Computed values

When Sr-site Ba in SrNbNO₂ (space group #99) (1 out of 8) is calculated with HSE06, the calculated largest Eg near the Fermi energy is 3.200 eV and the calculated occupied-unoccupied gap is 3.200 eV. In the lab, undoped SrNbNO2 (perovskite, I4/mcm) shows a band gap of 1.8 eV (powder, UV-vis diffuse reflectance spectroscopy).

When a neutral S monovacancy (site 2 of 3) in ordered W₀.₂₅Mo₀.₇₅S₀.₇₅Te₁.₂₅ (space group #6) (24-atom host supercell) is calculated with SCAN+rVV10, the calculated largest Eg near the Fermi energy is 0.267 eV and the calculated occupied-unoccupied gap is 0.267 eV.